Calculated properties

Calculations on Hg4CdTeSe4 [I-4m2] with HSE06 yield a crystal density of 7.39 g/cc and an E_compound − E_competing phases of 9 meV/atom.

Calculations on Pt3In2 [P6_3/mmc] with r2SCAN+rVV10 yield a modulus of rigidity of 67 GPa and a Young's modulus E of 176 GPa.

With r2SCAN, we obtain for the (001) surface plane of YCo2Ge2 [I4/mmm] (NM calculation) a WF of 2.80 eV.

Calculations on silicon monoselenide [Pmma] with HSE06 yield a calculated minimum vertical gap between the valence and conduction bands of 0.72 eV and a bandgap calculated with spin–orbit coupling (SOC) of 0.72 eV.

Calculations on Na3BiO4 [P2/c] with HSE06 yield a calculated minimum vertical gap between the valence and conduction bands of 2.72 eV. In the lab, it shows a band gap of 2.61 eV (monoclinic, powder).

Calculations on UV2O6 [P-1] with r2SCAN+U yield an atomic volume of 11.5 Å³/atom.

With DD-RSH-CAM with spin-orbit coupling, we obtain for Mg2CdO3 [P-3m1] a calculated band gap of 4.98 eV.

Calculations on LiMgIn [P63/mmc] with r2SCAN yield a crystal density of 3.99 g/cc, an E_compound − E_competing phases of 19 meV/atom, an atomization energy per atom of 2.15 eV/atom and a DOS(E_F) of 0.31 per eV per atom.

With r2SCAN, we obtain for BaPdGe2 [Cmcm] a net spin moment of 0.00 Bohr magnetons per atom.

With r2SCAN, we obtain for the (10-11) surface plane of LiPt [P-6m2] a surface energy per unit area of 1.42 J/m2.

With r2SCAN+rVV10, we obtain for Y3GaS2 [Cmcm] a modulus of rigidity of 51 GPa and a Young's modulus E of 129 GPa.

With r2SCAN, we obtain for HfZr4N5 [R-3m] an E_f of -1.95 eV/atom.

With r2SCAN, we obtain for Sc4In2O9 [P-3c1] an elongation of the Wulff shape of 1, a Wulff shape flatness of 1.01, a Wulff area fraction of the main facet family of 55 %, a Wulff-averaged surface energy of 1.45 J/m2, a formation energy ΔE_f for a 5 nm crystallite of -3.012 eV/atom and a sphericity Ψ of the equilibrium particle shape of 0.93.

With G₀W₀@r2SCAN, with the vacuum from r2SCAN, we obtain for the (100) surface plane of delta′-strontium metasilicate (remark: about 1.6 eV less on a face of like energy) a G0W0 electron affinity of the most stable surface of 1.28 eV and an ionisation potential of the most stable crystal face from one-shot GW of 9.13 eV.

With the study of doping limits (r2SCAN+rVV10, against HSE06's band edges), we obtain for Ba4TiSb4 [P-43n] an n-type doping limit below the conduction band minimum of 0.12 eV and an E_pin(p-type) − E_VBM of 0.22 eV.

Calculations on the (100) surface of Ca2GeS4 [Pnma] with r2SCAN yield an E_ad (intact CH4, r2SCAN) of -0.22 eV.

With r2SCAN, against HSE06's band edges, we obtain for Ni on Sc's site in scheelite-type ScVO4 [I41/a] a donor ionisation energy (E_C − E_D) of 2.97 eV, an acceptor energy level E_A measured from the top of the valence band of 1.19 eV and a deepest defect transition level, from the nearer of the VBM and CBM of 1.19 eV.

Calculations on a neutral missing Se atom in Sc6AsSe5 [C2/m] with r2SCAN yield a vacancy-induced Δμ_tot of 0.00 μ_B.

With r2SCAN, we obtain for Cd16Be7RhO24 [P1] a crystal density of 6.53 g/cc, an E_compound − E_competing phases of 141 meV/atom and an atomization energy per atom of 4.04 eV/atom.

With r2SCAN, we obtain for the (221) surface of Sm5Ir3 [P4/ncc] a surface energy per unit area of 1.09 J/m2.

With HSE06, we obtain for MnZr7Mo8O32 [P1] an atomic volume of 10.7 Å³/atom.

Calculations on the (001) surface plane of mullite-type Al5O6(BO3) with r2SCAN+rVV10 (remark: may be polar) yield a surface energy per unit area of 1.50 J/m2.

Calculations on CrZrTe4 [P2/m] with rev-vdW-DF2 yield an atomic volume of 27.7 Å³/atom.

Calculations on a dilute O solute in rock salt manganese mononitride with r2SCAN yield a ΔH_sol(O on N site) of -2.96 eV, a ΔH_sol(O on N site) at saturation of 0.27 eV and a volume change per O atom substituting for N of 2.9 Å³.

With band alignment (HSE06, as a correction to r2SCAN+rVV10), we obtain for the (001) surface plane of stannite Cu2CdSiTe4 [I-42m] a HER driving force of conduction-band electrons at pH 7 from HSE06 of 0.38 eV, a depth of the valence band edge below the water oxidation level at pH 7 with the HSE06 hybrid functional of -0.32 eV and a min(HER margin, OER margin) at pH = 7 (HSE06, most stable surface) of -0.32 eV.

Calculations on a Si-for-Ga substitution in monoclinic gallium oxide with a hydrogen-like model (on r2SCAN's band mass) (remark: a hydrogen-like estimate) yield an E_C − E_D (HSE06) of 0.03 eV and a depth of the deepest CTL from the closest band edge (HSE06 hybrid functional) of 0.03 eV.

With r2SCAN+rVV10, we obtain for MgHgS2 [I-42d] an atomic volume of 23.9 Å³/atom.

With r2SCAN, we obtain for the (20-21) surface plane of NiAs-type niobium monosulfide a surface energy per unit area of 0.97 J/m2.

Calculations on a neutral missing Sc atom in Sc2PdIn [P4/mmm] with r2SCAN yield a vacancy-induced Δμ_tot of 0.00 μ_B.

With r2SCAN+rVV10, we obtain for NiIn24As7Se48 [P1] a modulus of rigidity of 10 GPa and a Young's modulus E of 27 GPa.

Calculations on W2FeB2 [P4/mbm] with r2SCAN yield a crystal density of 14.06 g/cc, an E_compound − E_competing phases of -26 meV/atom, an atomization energy per atom of 6.97 eV/atom and a DOS(E_F) of 0.35 per eV per atom.

Calculations on CaTi5O11 [P2_1/c] with r2SCAN yield a depth of the in-gap state of the self-trapped hole of 1.78 eV and a self-trapping energy for holes of 0.657 eV.